Calculated properties

1. Ge2 Si1 [Pmn2₁, No. 31], uniaxially strained by -3% along [001]: LDA volume 21.0 Å³/atom
2. SrBiFeMnO6 [R3], -1.5% uniaxial strain along [0001]: LDA computed band gap 0.00 eV
3. Ba2 Bi1 [I4/mmm, No. 139]: GGA-PBE volume 46.2 Å³/atom
4. ordered Mo₀.₇₅W₀.₂₅S₂ [Imm2, No. 44], +1.5% biaxial (010) strain at constant perpendicular cell length: LDA (remark: doubtful) mean electron effective mass 0.60 m_e
5. Ge1 Mn1 Ni2 [Fm-3m, No. 225], lattice parameters set to Ni₂MnSn values: GGA-PBE mean distance to the nearest neighbour 2.623 Å, mean distance from the Ge site to its 8 nearest neighbours 2.623 Å
6. Ir1 Ru1 [P4/mmm, No. 123]: WC computed band gap 0.00 eV
7. D03-ordered Fe₃Al, pressurized to 5 GPa: MEAM (force field) volume 11.6 Å³/atom
8. Co5 Cu3 [Pmm2, No. 25]: EAM (force field) lowest optical phonon at the zone centre (negative if imaginary) 84.89 cm⁻¹
9. B1 In1 N3 Sc1 [P-3m1, No. 164]: GGA-PBEsol (remark: doubtful: it includes the strain energy of another functional's geometry) formation energy -0.15 eV/atom
10. LiSrGaP2 [I-4m2], +2% uniaxial strain along [110]: SevenNet-l3i5 (machine-learned potential) energy relative to the unstrained cell 1.338 meV/atom, uniaxial stress, positive in tension 1.048 GPa
11. O3 Pb1 Se1, two-dimensional structure, under an in-plane biaxial strain of +0.75%: GGA-PBEsol electron affinity 2.29 eV
12. ordered Sn₀.₅Si₀.₅C [P-4m2, No. 115]: GGA-PBEsol hole mass (harmonic mean over directions) 0.362 m_e
13. Al2 Fe1 O4 [Fd-3m, No. 227], +2.25% equibiaxial strain in (001): GGA-PBEsol largest spin moment on one atom 3.465 μB, mean in-plane stress, positive in tension 4.974 GPa
14. Ga1 O6 Sc3 [R-3, No. 148], pressurized to 3 GPa: WC computed smallest direct gap 4.376 eV
15. SnPt3Se8 [C2/m]: PBE+D3(BJ) formation energy -0.38 eV/atom
16. SiGe [R-3m]: GGA-PBEsol computed band gap 0.33 eV; vs experimental value: Si0.5Ge0.5 (alloy, amorphous): optical gap 1.43 eV (film, hydrogenated a-Si,Ge:H, about 50 at.% Ge, magnetron sputtered, Tauc plot)
17. polar orthorhombic ZrO₂, +2% equibiaxial strain in (100): GGA-PBE computed smallest direct gap 3.881 eV; vs experimental value: unstrained ZrO2 (monoclinic, P21/c): smallest direct gap 5.3 eV (electron energy loss spectroscopy)
18. ordered Sn₀.₃₇₅Si₀.₁₂₅Ge₀.₅ [P3m1, No. 156], uniaxially strained by +1% along [0001]: GFN1-xTB (tight binding) energy relative to the unstrained cell 0.800 meV/atom, uniaxial stress, positive in tension 0.788 GPa
19. Hf1 Ni2 O6 Sr1 [R-3c, No. 167]: r²SCAN largest spin moment on one atom 1.010 μB
20. Hf1 Si2 Ta1 [Pmmm, No. 47]: PET-OMat-S (machine-learned potential) volume 16.7 Å³/atom
21. Ca3 O4 Zn1 [P-6m2, No. 187]: MACE-MPA-0 (machine-learned potential) formation energy -2.59 eV/atom
22. KAgTe [P4/nmm], +1% uniaxial strain along [100]: GGA-PBE volume 31.7 Å³/atom
23. Br1 Cs1 F1 Tl1 [P4mm, No. 99]: GGA-PBE mean electronic relative permittivity 3.134
24. CuSn5O6 [P4mm], +1.2% biaxial strain in the (001) plane: LDA density of states within about 0.4 eV of the Fermi level 0.155 states/eV per atom, energy relative to the unstrained cell 2.935 meV/atom, mean in-plane stress, positive in tension 2.331 GPa
25. Co3 Sn2 [R-3m, No. 166]: GGA-PBEsol density of states within about 0.2 eV of the Fermi level 1.204 states/eV per atom, spin polarisation near the Fermi level -50.65 %, largest spin moment on one atom 0.451 μB
26. SnSeTe, sheet: HSE06 computed band gap 0.00 eV
27. Eu2 Li1 Sn7 [P-4m2, No. 115]: PBE+U largest spin moment on one atom 6.760 μB
28. NaNO3 [R3m]: GGA-PBEsol computed smallest direct gap 2.548 eV
29. Ba1 Pb3 [R-3m, No. 166], uniaxially strained by -1% along [0001]: PBE+D3(BJ) volume 34.0 Å³/atom
30. C3 Ge1 Si4 [Cm, No. 8]: SevenNet-0 (machine-learned potential) volume 13.1 Å³/atom
31. ordered PbZr₀.₅Ti₀.₅O₃ [Amm2, No. 38], +2% uniaxial deformation along [010], cell otherwise fixed: GGA-PBE (remark: doubtful) hole mass (harmonic mean over directions) 0.655 m_e
32. ordered AgIn₀.₅Ga₀.₅S₂ [I-4, No. 82]: GGA-PBEsol volume 22.4 Å³/atom